{"compound": "orthorhombic Hf2O9Pb3Zr", "space_group": "Amm2", "method": "SevenNet-l3i5 (machine-learned potential)", "remark": "without LO-TO splitting", "highest optical phonon frequency at Γ [cm⁻¹]": 721}
{"compound": "zinc-blende InAs", "space_group": "F-43m", "system": "-3% biaxial strain in the (001) plane", "method": "MACE-MPA-0 (machine-learned potential)", "remark": "without LO-TO splitting", "highest optical phonon frequency at Γ [cm⁻¹]": 216, "lab value": "unstrained InAs (F-43m): highest zone-centre phonon = 217 cm⁻¹ (at room temperature, by Raman scattering)"}